Computed values

compound & space group & system & method & remark & computed VBM–CBM gap [eV] & observed \\
\hline
h-boron nitride & #194 & -2% uniaxial deformation along [1-100] & GGA-PBEsol & doubtful: the cell may not be fully relaxed & 3.48 & unstrained BN (hexagonal, P63/mmc): band gap 6.0 eV \\
Mn$_{2}$SSe & #187 & -2% uniaxial deformation along [1-100] & LAK & - & 0.20 & - \\
ZrFe4Al8 & I4/mmm & spins ferromagnetic & LDA & - & 0.00 & - \\
stannous iodide & #62 & - & PBE0@PBE & - & 3.11 & SnI2 (C2/m): optical gap 2.57 eV (the direct exciton band, at 13 K, by polarised reflectivity, on a single crystal) \\
O$_{8}$Si$_{3}$Sn & #12 & C2/m configuration & GGA-PBEsol & - & 3.47 & - \\
BiGaPt$_{6}$ & #123 & - & r2SCAN+rVV10 & - & 0.00 & - \\
tantalum(IV) selenide & - & 2D slab, biaxial in-plane strain ε = +2% & GGA-PBE & - & 0.00 & - \\
MoS$_{2}$Se$_{2}$W & #156 & - & GFN1-xTB (tight binding) & - & 1.07 & MoS2Se2W (alloy, P63/mmc): optical gap 1.74 eV (nanostructure, UV-Vis absorbance) \\
tetragonal SrTiO3 & I4/mcm & - & PBEsol0 & - & 4.07 & band gap 3.26 eV (perovskite, single crystal, 3 K, optical absorption) \\
AsIn$_{2}$P & #156 & - & PBEsol0 & - & 1.33 & - \\
Ni$_{3}$Rb$_{2}$S$_{4}$ & #69 & -2.25% uniaxial deformation along [010] & HSE06 & - & 2.23 & - \\
Mo$_{3}$NbTaTi & #35 & [001], [010] shear strain component = +1.5% & r²SCAN & - & 0.00 & - \\